Au2SbAsS4 in P1, -3% biaxial strain in the (010) plane by r2SCAN => calculated direct band gap 1.698 eV
In3Te4 in R-3m, +0.75% uniaxial strain along [1-100] by rVV10 => mean atomic volume 32.5 Å³/atom
BiBaO2I in I4mm, +6.75% [100]/[001] shear strain by PBEsol => lowest optical-branch frequency at the BZ center (negative for an imaginary mode) 50.76 1/cm, ⟨ε_∞⟩ 5.859, n_avg (long-wavelength limit, mean over directions) 2.421
ordered Mg0.75Zn0.25Te in P-43m, +4.5% (111) biaxial strain, out-of-plane dimension fixed by PBEsol => low-frequency dielectric constant 9.8
RhZrLu2 in P4/mmm, constrained to the Hf2ZrRh lattice by MS2 => electronic DOS in a window of about ±0.2 eV centered on the Fermi energy 0.961 states/eV per atom, average Fermi velocity 3.347 10⁵ m/s
SnWTa2Te8 in P3m1 by HSE06 (remark: doubtful: it includes the strain energy of another functional's geometry) => E_f -0.19 eV/atom
Zr2Cu2Ag2InAl in P-4m2 by r2SCAN => electronic DOS in a window of about ±0.2 eV centered on the Fermi energy 0.336 states/eV per atom
Nb5TaAsP5 in Imm2 by MACE-MPA-0 (machine-learned potential) => E_f -0.90 eV/atom
SrZrTeO6 in P312 by RPA@r²SCAN => E_f -2.54 eV/atom
Cd3HgS2Se2 in R3m, +3.38% shear strain between [0001] and [11-20] by HSE06 => calculated VBM–CBM gap 0.97 eV
ordered Sc2S2Te0.5Se0.5 in Imm2 by r²SCAN+D3(BJ) (remark: doubtful: it includes the strain energy of another functional's geometry) => E_f -1.71 eV/atom
Sn3STe2 in Cm by PET-OMat-S (machine-learned potential) => E_f -0.33 eV/atom
In2Pd3 in I4/mmm by PET-OMat-S (machine-learned potential) (remark: without LO-TO splitting) => highest phonon wavenumber at q = 0 (without LO–TO splitting) 159 1/cm
Hf2SiPTe2 in P-4m2 by SCAN => electronic DOS in a window of about ±0.2 eV centered on the Fermi energy 0.216 states/eV per atom
AlNi5As in P4/mmm by HSE06 => electronic DOS in a window of about ±0.2 eV centered on the Fermi energy 0.107 states/eV per atom
CoTaGe in F-43m by PBEsol => max. Γ phonon freq. (computed cell) 319.7 1/cm
ZnAuTiSi in Pmmm by HSE06 => electronic DOS in a window of about ±0.2 eV centered on the Fermi energy 0.287 states/eV per atom, average Fermi velocity 6.829 10⁵ m/s, Voigt–Reuss–Hill shear modulus 58.33 GPa, E_Hill 153.3 GPa, Poisson's ratio (Voigt–Reuss–Hill average) 0.314, longitudinal sound speed in the polycrystalline material 4.833 km/s
CaPdRuSi2 in F222 by HSE06 => mean atomic volume 16.8 Å³/atom
ordered Sc0.25Ga0.25Al0.5N in R3m, +1.5% (0001) biaxial strain by PBEsol => calculated VBM–CBM gap 2.59 eV
ZrO2 in P42/nmc, +1.5% shear strain between [100] and [001] by r2SCAN (remark: without LO-TO splitting) => highest phonon wavenumber at q = 0 (without LO–TO splitting) 647 1/cm; vs experiment: unstrained ZrO2 (tetragonal, P42/nmc): highest zone-centre phonon = 648 cm⁻¹ (powder, Raman spectroscopy)
antifluorite Mg2C, +0.75% (110) biaxial strain by LDA => low-frequency dielectric constant 16.5
ordered In0.25Al0.75P0.5As0.5 in R3m, at p = 6 GPa by AM05 => mean atomic volume 21.4 Å³/atom
Mo2CaO5 in P21/m, +1.5% (100) biaxial strain by r2SCAN => electronic DOS in a window of about ±0.4 eV centered on the Fermi energy 0.418 states/eV per atom, strain energy 4.513 meV per atom, direction-averaged in-plane stress σ_ip (positive for tension) 3.444 GPa
Si in Ia-3, +0.5% biaxial strain in the (110) plane by spline MEAM (force field) => strain energy 1.127 meV per atom, direction-averaged in-plane stress σ_ip (positive for tension) 1.960 GPa
orthorhombic NbKO3 by HISS => calculated direct band gap 5.123 eV
Zn4BeSSe4 in R3m by LDA => electron band mass 0.13 mₑ
ordered CaIn1.5Ga0.5Te4 in Pm, +3.6% (010) biaxial strain by HSEsol (remark: without LO-TO splitting) => highest phonon wavenumber at q = 0 (without LO–TO splitting) 214 1/cm
In3GaSe2S2 in R3m, at 3 GPa by HSE06+D3(BJ) => calculated VBM–CBM gap 1.61 eV
WCrCl2F4 in C2/m by PBEsol => calculated VBM–CBM gap 0.00 eV
ordered SnS0.5Se0.5Te in Pm by BEEF-vdW => mean atomic volume 31.3 Å³/atom
BeCs4As2 in R-3m by PBEsol => lowest optical-branch frequency at the BZ center (negative for an imaginary mode) 31.82 1/cm
ordered CdS0.5Te0.5 in R-3m, at p = 2 GPa by LDA (remark: without LO-TO splitting) => highest phonon wavenumber at q = 0 (without LO–TO splitting) 204 1/cm